Simulation summary

Bi₂S₃ (Pnma) / HSE06+D3 / computed minimum direct band gap 1.92 eV / computed band gap including spin-orbit coupling 1.38 eV / mass per unit volume 7.23 g/cm^3 / energy relative to competing phases -90 meV atom⁻¹ [measured: band gap = 1.3 eV (orthorhombic), density = 6.78 g/cm³ (bismuthinite); Bi2S3 (Pnma): smallest direct gap = 1.7 eV (electrodeposited film)]
ZrFeI₆ (P3̄1c) / HSE / computed minimum direct band gap 2.42 eV
Ag2CdSiTe4 (I-4) / HSE06+D3 / computed minimum direct band gap 1.64 eV / mass per unit volume 6.00 g/cm^3 / energy relative to competing phases 11 meV atom⁻¹
orthorhombic ScGdO₃ / r²SCAN / computed minimum direct band gap 4.62 eV
CuMgInTe3 (P-4) / HSE / computed minimum direct band gap 1.38 eV / computed band gap including spin-orbit coupling 1.15 eV
cubic PbTiO3 (Pm-3m) / HSE / computed minimum direct band gap 2.74 eV / computed band gap including spin-orbit coupling 2.69 eV
CrKO₂ (P6₃/mmc) / HSE / computed minimum direct band gap 4.98 eV
SnCdAg₂Te₄ (I4̄2m) / HSE / computed minimum direct band gap 0.58 eV / computed band gap including spin-orbit coupling 0.33 eV
ZnPrCsSe₃ (Cmcm) / HSE (remark: 4f levels left out) / computed minimum direct band gap 2.90 eV / computed band gap including spin-orbit coupling 2.77 eV
ZnCd₂Se₃ (Cc) / r²SCAN / computed minimum direct band gap 1.23 eV [measured: ZnCd2Se3 (alloy, P63mc): band gap = 1.99 eV (295 K, photoluminescence)]
ScCu₂YTe₄ (P3m1) / HSE / computed minimum direct band gap 1.49 eV / computed band gap including spin-orbit coupling 0.70 eV
CdCuAgSiSe₄ (I4̄) / HSE / computed minimum direct band gap 1.41 eV / computed band gap including spin-orbit coupling 1.34 eV